Calculated properties

crystal	symmetry	system	functional	result	expt.
trigonal Fe2Al2Se5	P-3m1, #164	double counting: following, kelvin: 600	PBEsol+DMFT at 600 K, paramagnetic	paramagnet's gap by DMFT 0.4 eV; paramagnet's largest lasting local moment along one axis by DMFT 3.78 μB; largest instantaneous local moment along one axis by DMFT 3.81 μB	-
Mn2CoSn3	Cmmm	double counting: fixed, kelvin: 600	r2SCAN+DMFT at 600 K with a fixed double counting, paramagnetic	paramagnet's gap by DMFT 0.0 eV; paramagnet's largest lasting local moment along one axis by DMFT 2.82 μB; largest instantaneous local moment along one axis by DMFT 3.16 μB	-
V2MnSi6	C222	j: 0.95, double counting: fixed, kelvin: 600	r2SCAN+DMFT at 600 K with J = 0.95 eV and a fixed double counting, paramagnetic	paramagnet's gap by DMFT 0.0 eV; mass enhancement by DMFT 1.44; electronic heat capacity coefficient γ by DMFT, per formula unit 19.4 mJ/(mol K²); paramagnet's largest lasting local moment along one axis by DMFT 0.48 μB; largest instantaneous local moment along one axis by DMFT 1.95 μB	-
orthorhombic dicobalt silicide (Co2Si)	Pnma, #62	double counting: fixed, kelvin: 600	r2SCAN+DMFT at 600 K with a fixed double counting, paramagnetic	paramagnet's gap by DMFT 0.0 eV; paramagnet's largest lasting local moment along one axis by DMFT 0.24 μB	Co2Si (Pnma): band gap 0 eV (metallic, no gap)
CaCu5-type lanthanum pentanickel	-	double counting: fixed, kelvin: 600	r2SCAN+DMFT at 600 K with a fixed double counting, paramagnetic	paramagnet's gap by DMFT 0.0 eV	LaNi5 (Haucke compound, P6/mmm): band gap 0 eV (a metal, no gap)
alpha-Sr2VO4	I4/mmm, #139	double counting: following, kelvin: 600	r2SCAN+DMFT at 600 K, paramagnetic	paramagnet's gap by DMFT 0.0 eV	Sr2VO4 (I4/mmm): band gap 0.2 eV (film, optical conductivity)
orthorhombic FeCo6Ga5	Cmmm, #65	double counting: fixed, kelvin: 600	r2SCAN+DMFT at 600 K with a fixed double counting, paramagnetic	paramagnet's gap by DMFT 0.0 eV; paramagnet's largest lasting local moment along one axis by DMFT 2.59 μB; largest instantaneous local moment along one axis by DMFT 2.79 μB	-
YCo5	P6/mmm	double counting: fixed, kelvin: 600	r2SCAN+DMFT at 600 K with a fixed double counting, paramagnetic	paramagnet's gap by DMFT 0.0 eV; paramagnet's largest lasting local moment along one axis by DMFT 0.64 μB; largest instantaneous local moment along one axis by DMFT 1.51 μB	-